NaScSn2O6 (space group No. 146) was studied in DFT (PBEsol), where its V/N equals 12.1 A^3/atom.

Within PET-OMat-S (machine-learned potential), CrAu5 (space group C2/m) is found to have a V/N of 17.4 A^3/atom.

Within r²SCAN+rVV10, W3S2Se4 (space group P3m1) (+1.5% uniaxial strain along [11-20]) is found to have a V/N of 20.6 A^3/atom.

AuZn2Ag (space group P4/mmm) was studied in SCAN, where its V/N equals 15.2 A^3/atom. In experiments on AuZn2Ag (Fm-3m), the volume is 15.60 Å³/atom (diffraction).

PtPdGeSi (space group Pm) (+1% uniaxial strain along [001]) was studied in DFT (PBEsol), where its V/N equals 15.4 A^3/atom.

Within DFT (PBEsol), SnGeCSi5 (space group No. 16) is found to have a V/N of 18.9 A^3/atom.

Within AM05, PbS (space group No. 139) is found to have a V/N of 25.8 A^3/atom. Measurements on PbS (Fm-3m) find a volume of 26.15 Å³/atom (diffraction).

LaZnHfAs3 (space group No. 11) (uniaxial [001] strain of +2.4%) was studied in DFT (PBEsol), where its V/N equals 22.1 A^3/atom.